Calculated properties

With r²SCAN, we obtain for wurtz-stannite Cu<sub>2</sub>MgSiS<sub>4</sub> a bulk modulus divided by modulus of rigidity of 2.56, a longitudinal acoustic velocity of 5.96 km/s, a transverse acoustic velocity of 3.02 km/s, an average elastic wave velocity v<sub>m</sub> of 3.38 km/s, a Θ<sub>D</sub> of 380 K and a lower limit of lattice thermal conductivity of 0.95 W/m-K. Calculations on cubic W<sub>6</sub>Co<sub>6</sub>C (No. 227) with r²SCAN (remark: metallic, and in good metals electrons carry most of the heat) yield a bulk modulus divided by modulus of rigidity of 2.48, a longitudinal acoustic velocity of 5.45 km/s, a transverse acoustic velocity of 2.79 km/s, an average elastic wave velocity v<sub>m</sub> of 3.13 km/s, a Θ<sub>D</sub> of 402 K and a lower limit of lattice thermal conductivity of 1.1 W/m-K. Experiment gives it a Debye temperature of 402 K (calorimetric, T^3 term of low-temperature specific heat). With r²SCAN, we obtain for orthorhombic V<sub>4</sub>P<sub>2</sub>N (No. 55) (remark: metallic, and in good metals electrons carry most of the heat) a bulk modulus divided by modulus of rigidity of 1.70, a longitudinal acoustic velocity of 8.05 km/s, a transverse acoustic velocity of 4.62 km/s, an average elastic wave velocity v<sub>m</sub> of 5.13 km/s, a Θ<sub>D</sub> of 671 K and a lower limit of lattice thermal conductivity of 1.9 W/m-K. Calculations on tetragonal SrAg<sub>2</sub>O<sub>4</sub> (No. 88) with r²SCAN yield a bulk modulus divided by modulus of rigidity of 2.50, a longitudinal acoustic velocity of 5.01 km/s, a transverse acoustic velocity of 2.56 km/s, an average elastic wave velocity v<sub>m</sub> of 2.87 km/s, a Θ<sub>D</sub> of 357 K and a lower limit of lattice thermal conductivity of 0.98 W/m-K. Calculations on cubic ScMgNiGa (No. 216) with r²SCAN (remark: metallic, and in good metals electrons carry most of the heat) yield a bulk modulus divided by modulus of rigidity of 2.12, a longitudinal acoustic velocity of 5.42 km/s, a transverse acoustic velocity of 2.92 km/s, an average elastic wave velocity v<sub>m</sub> of 3.26 km/s, a Θ<sub>D</sub> of 383 K and a lower limit of lattice thermal conductivity of 0.98 W/m-K. Calculations on La2Ni3GaSi4 (P-4m2) with r²SCAN (remark: metallic, and in good metals electrons carry most of the heat) yield a bulk modulus divided by modulus of rigidity of 1.81, a longitudinal acoustic velocity of 5.80 km/s, a transverse acoustic velocity of 3.27 km/s, an average elastic wave velocity v<sub>m</sub> of 3.64 km/s, a Θ<sub>D</sub> of 425 K and a lower limit of lattice thermal conductivity of 1.1 W/m-K. Calculations on hexagonal CaPt<sub>3</sub>Cu<sub>2</sub> (No. 191) with r²SCAN (remark: metallic, and in good metals electrons carry most of the heat) yield a bulk modulus divided by modulus of rigidity of 2.30, a longitudinal acoustic velocity of 4.48 km/s, a transverse acoustic velocity of 2.35 km/s, an average elastic wave velocity v<sub>m</sub> of 2.63 km/s, a Θ<sub>D</sub> of 305 K and a lower limit of lattice thermal conductivity of 0.78 W/m-K. With r²SCAN, we obtain for cubic La<sub>3</sub>Ir<sub>4</sub>Sn<sub>4</sub> (No. 217) (remark: metallic, and in good metals electrons carry most of the heat) a bulk modulus divided by modulus of rigidity of 3.60, a longitudinal acoustic velocity of 4.01 km/s, a transverse acoustic velocity of 1.81 km/s, an average elastic wave velocity v<sub>m</sub> of 2.04 km/s, a Θ<sub>D</sub> of 211 K and a lower limit of lattice thermal conductivity of 0.51 W/m-K. With r²SCAN+rVV10, we obtain for rhombohedral InSbSe<sub>2</sub> (No. 166) (remark: metallic, and in good metals electrons carry most of the heat) a bulk modulus divided by modulus of rigidity of 1.81, a longitudinal acoustic velocity of 3.56 km/s, a transverse acoustic velocity of 2.01 km/s, an average elastic wave velocity v<sub>m</sub> of 2.23 km/s, a Θ<sub>D</sub> of 223 K and a lower limit of lattice thermal conductivity of 0.47 W/m-K. With r²SCAN, we obtain for orthorhombic CsCuZrS<sub>3</sub> (No. 63) a bulk modulus divided by modulus of rigidity of 1.51, a longitudinal acoustic velocity of 4.31 km/s, a transverse acoustic velocity of 2.56 km/s, an average elastic wave velocity v<sub>m</sub> of 2.83 km/s, a Θ<sub>D</sub> of 292 K and a lower limit of lattice thermal conductivity of 0.63 W/m-K. With r²SCAN, we obtain for tetragonal SrRh<sub>2</sub>P<sub>4</sub> (No. 139) (remark: metallic, and in good metals electrons carry most of the heat) a bulk modulus divided by modulus of rigidity of 2.28, a longitudinal acoustic velocity of 6.06 km/s, a transverse acoustic velocity of 3.19 km/s, an average elastic wave velocity v<sub>m</sub> of 3.57 km/s, a Θ<sub>D</sub> of 402 K and a lower limit of lattice thermal conductivity of 0.99 W/m-K. Calculations on ZnTiSb2O6 (P1) with r²SCAN yield a bulk modulus divided by modulus of rigidity of 2.10, a longitudinal acoustic velocity of 4.21 km/s, a transverse acoustic velocity of 2.27 km/s, an average elastic wave velocity v<sub>m</sub> of 2.53 km/s, a Θ<sub>D</sub> of 316 K and a lower limit of lattice thermal conductivity of 0.85 W/m-K. Calculations on hexagonal Y<sub>3</sub>MnGa<sub>3</sub>Ge<sub>2</sub> (No. 189) with r²SCAN (remark: metallic, and in good metals electrons carry most of the heat) yield a bulk modulus divided by modulus of rigidity of 1.54, a longitudinal acoustic velocity of 4.96 km/s, a transverse acoustic velocity of 2.92 km/s, an average elastic wave velocity v<sub>m</sub> of 3.24 km/s, a Θ<sub>D</sub> of 356 K and a lower limit of lattice thermal conductivity of 0.82 W/m-K. Calculations on ErMn2 (P63/mmc) with r²SCAN (remark: metallic, and in good metals electrons carry most of the heat) yield a bulk modulus divided by modulus of rigidity of 1.29, a longitudinal acoustic velocity of 3.85 km/s, a transverse acoustic velocity of 2.38 km/s, an average elastic wave velocity v<sub>m</sub> of 2.63 km/s, a Θ<sub>D</sub> of 291 K and a lower limit of lattice thermal conductivity of 0.66 W/m-K. With r²SCAN, we obtain for Hg7P6Br4 (P21/c) a bulk modulus divided by modulus of rigidity of 2.05, a longitudinal acoustic velocity of 2.83 km/s, a transverse acoustic velocity of 1.54 km/s, an average elastic wave velocity v<sub>m</sub> of 1.72 km/s, a Θ<sub>D</sub> of 173 K and a lower limit of lattice thermal conductivity of 0.38 W/m-K. Calculations on orthorhombic SrCaCuGeSi<sub>2</sub> (No. 69) with r²SCAN (remark: metallic, and in good metals electrons carry most of the heat) yield a bulk modulus divided by modulus of rigidity of 1.29, a longitudinal acoustic velocity of 5.79 km/s, a transverse acoustic velocity of 3.57 km/s, an average elastic wave velocity v<sub>m</sub> of 3.94 km/s, a Θ<sub>D</sub> of 420 K and a lower limit of lattice thermal conductivity of 0.92 W/m-K.